hexagonal close-packed Na
functional: PET-OMAD-S (machine-learned potential)
G_VRH: 2.74 GPa
aggregate Young's modulus Y (VRH): 7.39 GPa
E − E_bcc: -1.00 meV atom⁻¹
Hill-averaged Poisson ratio: 0.347
speed of sound (longitudinal, polycrystalline): 3.341 km s⁻¹
v_t (polycrystal): 1.618 km s⁻¹
measured: Na (Im-3m): shear modulus = 2.53 GPa, Poisson's ratio = 0.315, longitudinal speed of sound = 3310 m/s (293 K), transverse speed of sound = 1620 m/s; Na (bcc, Im-3m): Young's modulus = 6.79 GPa

IrPd3 (space group Pm-3m)
functional: PET-OMAD-S (machine-learned potential)
G_VRH: 94.40 GPa
aggregate Young's modulus Y (VRH): 248.6 GPa
largest normal-mode wavenumber at the simulation cell's Brillouin-zone center: 230.0 1/cm
mixing energy relative to Pd and Ir in the Fm-3m structure: 133.1 meV atom⁻¹
Hill-averaged Poisson ratio: 0.317
speed of sound (longitudinal, polycrystalline): 4.871 km s⁻¹

zinc-blende ZnSe (space group F-43m), +1% biaxial strain in the (001) plane
functional: PBEsol
G_VRH: 28.66 GPa
aggregate Young's modulus Y (VRH): 74.75 GPa
E_strained − E_unstrained: 0.798 meV atom⁻¹
average in-plane stress (tensile positive): 0.714 GPa
Hill-averaged Poisson ratio: 0.304
measured: unstrained ZnSe (F-43m): shear modulus = 29.1 GPa; unstrained ZnSe (sphalerite, F-43m): Poisson's ratio = 0.28 (CVD material); unstrained ZnSe (zincblende, F-43m): Young's modulus = 67 GPa

anti-CdCl2-type Cs2O, at a pressure of 4.5 GPa
functional: PET-OMAD-S (machine-learned potential)
G_VRH: 7.12 GPa
aggregate Young's modulus Y (VRH): 19.86 GPa
elastic constant C11: 63.16 GPa
elastic constant C12: 34.93 GPa
elastic constant C13: 18.33 GPa
elastic constant C33: 36.07 GPa

HfTa2C3 (space group I4/mmm)
functional: PET-OMAD-S (machine-learned potential)
G_VRH: 163.1 GPa
aggregate Young's modulus Y (VRH): 410.0 GPa
elastic constant C11: 487.3 GPa
elastic constant C12: 246.6 GPa
elastic constant C13: 105.2 GPa
elastic constant C33: 639.1 GPa

Sc3BPb (space group Pm-3m)
functional: PET-OMAD-S (machine-learned potential)
G_VRH: 68.40 GPa
aggregate Young's modulus Y (VRH): 159.7 GPa
elastic constant C11: 191.8 GPa
elastic constant C12: 24.19 GPa
elastic constant C44: 59.70 GPa
Hill-averaged Poisson ratio: 0.168

L12 AuCu3 (space group Pm-3m), at 8 GPa
functional: PET-OMAD-S (machine-learned potential)
G_VRH: 61.83 GPa
aggregate Young's modulus Y (VRH): 168.2 GPa
elastic constant C11: 249.2 GPa
elastic constant C12: 177.1 GPa
elastic constant C44: 88.76 GPa
Hill-averaged Poisson ratio: 0.361
measured: AuCu3 (L1_2, Pm-3m) at ambient pressure: C11 = 187 GPa (single crystal, 298 K), C44 = 68 GPa (single crystal, 298 K); AuCu3 (Pm-3m) at ambient pressure: C12 = 138.3 GPa (single crystal); AuCu3 (fcc, Fm-3m) at ambient pressure: Young's modulus = 114.74 GPa (polycrystal)

Sc3BTl (space group Pm-3m)
functional: PET-OMAD-S (machine-learned potential)
G_VRH: 49.04 GPa
aggregate Young's modulus Y (VRH): 120.6 GPa
elastic constant C11: 160.3 GPa
elastic constant C12: 31.17 GPa
elastic constant C44: 40.74 GPa
Hill-averaged Poisson ratio: 0.229

ordered Ge0.75Sn0.25 (space group P-4m2)
functional: PET-OMAD-S (machine-learned potential)
G_VRH: 28.57 GPa
aggregate Young's modulus Y (VRH): 73.05 GPa
elastic constant C11: 97.79 GPa
elastic constant C12: 25.17 GPa
elastic constant C13: 41.74 GPa
elastic constant C33: 81.64 GPa

AlB3As4 (space group P-43m)
functional: PBEsol
G_VRH: 82.75 GPa
aggregate Young's modulus Y (VRH): 199.6 GPa
largest normal-mode wavenumber at the simulation cell's Brillouin-zone center: 633.4 1/cm
mixing energy relative to AlAs and BAs in the F-43m structure: 212.5 meV atom⁻¹
Hill-averaged Poisson ratio: 0.206
H_V (empirical estimate): 12.50 GPa

Hg2ZnTe3 (space group I-4m2)
functional: PBEsol
G_VRH: 16.41 GPa
aggregate Young's modulus Y (VRH): 43.83 GPa
elastic constant C11: 70.34 GPa
elastic constant C12: 25.35 GPa
elastic constant C13: 37.83 GPa
elastic constant C33: 57.02 GPa

B2SbP (space group P-4m2)
functional: PBEsol
G_VRH: 111.5 GPa
aggregate Young's modulus Y (VRH): 261.0 GPa
largest normal-mode wavenumber at the simulation cell's Brillouin-zone center: 723.4 1/cm
mixing energy relative to BP and BSb in the F-43m structure: 134.4 meV atom⁻¹
Hill-averaged Poisson ratio: 0.170
speed of sound (longitudinal, polycrystalline): 7.495 km s⁻¹

chalcopyrite MgGeAs2
functional: PET-OMAD-S (machine-learned potential)
G_VRH: 24.56 GPa
aggregate Young's modulus Y (VRH): 64.14 GPa
elastic constant C11: 82.32 GPa
elastic constant C12: 45.52 GPa
elastic constant C13: 43.43 GPa
elastic constant C33: 68.18 GPa

CdCl2 (space group Pnnm)
functional: PET-OMAD-S (machine-learned potential)
G_VRH: 14.10 GPa
aggregate Young's modulus Y (VRH): 37.29 GPa
Hill-averaged Poisson ratio: 0.323
speed of sound (longitudinal, polycrystalline): 3.600 km s⁻¹
v_t (polycrystal): 1.842 km s⁻¹
elastic Debye temperature θ_D: 211.7 K

MoSiAs (space group P4/nmm)
functional: PET-OMAD-S (machine-learned potential)
G_VRH: 67.22 GPa
aggregate Young's modulus Y (VRH): 177.1 GPa
elastic constant C11: 198.5 GPa
elastic constant C12: 150.8 GPa
elastic constant C13: 120.0 GPa
elastic constant C33: 278.2 GPa

cubic Mg2Si
functional: PBEsol
G_VRH: 46.66 GPa
aggregate Young's modulus Y (VRH): 109.6 GPa
elastic constant C11: 119.2 GPa
elastic constant C12: 24.70 GPa
elastic constant C44: 46.26 GPa
Hill-averaged Poisson ratio: 0.175
measured: shear modulus = 47.6 GPa (single crystal, isotropic average of measured single-crystal elastic constants), Young's modulus = 117.7 GPa, C11 = 121 GPa (300 K), C12 = 22 GPa (single crystal, 298 K, adiabatic), C44 = 46.4 GPa (single crystal, 298 K, adiabatic), Poisson's ratio = 0.18

AgCuAl (space group F-43m)
functional: PET-OMAD-S (machine-learned potential)
G_VRH: 8.72 GPa
aggregate Young's modulus Y (VRH): 25.36 GPa
elastic constant C11: 107.3 GPa
elastic constant C12: 87.68 GPa
elastic constant C44: 8.05 GPa
Hill-averaged Poisson ratio: 0.455

Ba2PI (space group R-3m)
functional: PET-OMat-S+D3(BJ) (machine-learned potential)
G_VRH: 14.54 GPa
aggregate Young's modulus Y (VRH): 36.98 GPa
elastic constant C11: 49.36 GPa
elastic constant C12: 14.44 GPa
elastic constant C13: 19.56 GPa
elastic constant C33: 37.64 GPa

CdSnSSe (space group R3m)
functional: PBEsol
G_VRH: 25.30 GPa
aggregate Young's modulus Y (VRH): 67.35 GPa
elastic constant C11: 103.0 GPa
elastic constant C12: 50.46 GPa
elastic constant C13: 51.81 GPa
elastic constant C33: 86.01 GPa

AuAg2Sn (space group P-3m1)
functional: PET-MAD-S 1.6 (machine-learned potential)
G_VRH: 18.77 GPa
aggregate Young's modulus Y (VRH): 52.52 GPa
elastic constant C11: 105.2 GPa
elastic constant C12: 73.28 GPa
elastic constant C13: 73.30 GPa
elastic constant C33: 135.9 GPa

ordered Sc0.75Al0.25N (space group Pm-3m)
functional: PBEsol
G_VRH: 170.0 GPa
aggregate Young's modulus Y (VRH): 404.9 GPa
largest normal-mode wavenumber at the simulation cell's Brillouin-zone center: 560.9 1/cm
mixing energy relative to ScN and AlN in the Fm-3m structure: 120.6 meV atom⁻¹
Hill-averaged Poisson ratio: 0.191
speed of sound (longitudinal, polycrystalline): 10.19 km s⁻¹

NaH (space group Fm-3m), at a pressure of 6 GPa
functional: PBE
G_VRH: 28.13 GPa
aggregate Young's modulus Y (VRH): 69.63 GPa
elastic constant C11: 88.20 GPa
elastic constant C12: 22.21 GPa
elastic constant C44: 25.29 GPa

TiTaW2 (space group P4mm)
functional: EAM (force field)
G_VRH: 98.22 GPa
aggregate Young's modulus Y (VRH): 255.5 GPa
elastic constant C11: 321.9 GPa
elastic constant C12: 163.4 GPa
elastic constant C13: 166.8 GPa
elastic constant C33: 286.2 GPa

ordered SrSe0.25S0.75 (space group Pm-3m)
functional: PET-OMAD-S (machine-learned potential)
G_VRH: 30.76 GPa
aggregate Young's modulus Y (VRH): 76.13 GPa
largest normal-mode wavenumber at the simulation cell's Brillouin-zone center: 196.6 1/cm
mixing energy relative to SrS and SrSe in the Fm-3m structure: 10.34 meV atom⁻¹
Hill-averaged Poisson ratio: 0.237
speed of sound (longitudinal, polycrystalline): 4.738 km s⁻¹

AlNbC2 (space group R-3m)
functional: PET-OMat-S (machine-learned potential)
G_VRH: 130.2 GPa
aggregate Young's modulus Y (VRH): 329.6 GPa
elastic constant C11: 474.0 GPa
elastic constant C12: 111.6 GPa
elastic constant C13: 131.0 GPa
elastic constant C33: 417.7 GPa

Ta2VN3 (space group P-62m)
functional: MACE-MPA-0 (machine-learned potential)
G_VRH: 45.65 GPa
aggregate Young's modulus Y (VRH): 132.0 GPa
elastic constant C11: 434.5 GPa
elastic constant C12: 418.4 GPa
elastic constant C13: 315.3 GPa
elastic constant C33: 669.5 GPa

L12 PtCu3, at a pressure of 1.5 GPa
functional: PET-OMAD-S (machine-learned potential)
G_VRH: 61.73 GPa
aggregate Young's modulus Y (VRH): 167.1 GPa
elastic constant C11: 233.3 GPa
elastic constant C12: 167.8 GPa
elastic constant C44: 94.29 GPa
Hill-averaged Poisson ratio: 0.353

clausthalite (PbSe), at a pressure of 8 GPa
functional: PET-OMAD-S (machine-learned potential)
G_VRH: 25.91 GPa
aggregate Young's modulus Y (VRH): 70.52 GPa
elastic constant C11: 219.2 GPa
elastic constant C12: 17.32 GPa
elastic constant C44: 5.17 GPa
Hill-averaged Poisson ratio: 0.361
measured: PbSe (Fm-3m) at ambient pressure: C11 = 123.7 GPa (300 K), Poisson's ratio = 0.29 (300 K, from measured sound speeds, ultrasonic pulse-echo); PbSe (clausthalite, Fm-3m) at ambient pressure: shear modulus = 25.9 GPa, Young's modulus = 66.9 GPa; PbSe (cubic, Fm-3m) at ambient pressure: C44 = 16 GPa; PbSe (rock salt, Fm-3m) at ambient pressure: C12 = 19.8 GPa (195.8 K)

TiMoVC2 (space group R3m)
functional: PET-OMat-S (machine-learned potential)
G_VRH: 116.0 GPa
aggregate Young's modulus Y (VRH): 297.1 GPa
elastic constant C11: 427.3 GPa
elastic constant C12: 112.0 GPa
elastic constant C13: 139.5 GPa
elastic constant C33: 391.1 GPa

FeSi-type RuSi (space group P213)
functional: PBEsol
G_VRH: 110.4 GPa
aggregate Young's modulus Y (VRH): 285.6 GPa
elastic constant C11: 329.9 GPa
elastic constant C12: 181.1 GPa
elastic constant C44: 143.8 GPa

rock-salt TlBr (space group Fm-3m)
functional: PET-OMAD-S (machine-learned potential)
G_VRH: 6.70 GPa
aggregate Young's modulus Y (VRH): 18.24 GPa
elastic constant C11: 49.32 GPa
elastic constant C12: 8.20 GPa
elastic constant C44: 2.41 GPa
Hill-averaged Poisson ratio: 0.361
measured: TlBr (Pm-3m): shear modulus = 8.7 GPa, Young's modulus = 23 GPa, Poisson's ratio = 0.32

Si2GeSn (space group Pmm2), +0.75% biaxial strain in the (001) plane
functional: PBEsol
G_VRH: 43.91 GPa
aggregate Young's modulus Y (VRH): 108.4 GPa
E_strained − E_unstrained: 0.897 meV atom⁻¹
average in-plane stress (tensile positive): 0.859 GPa
Hill-averaged Poisson ratio: 0.234
speed of sound (longitudinal, polycrystalline): 5.442 km s⁻¹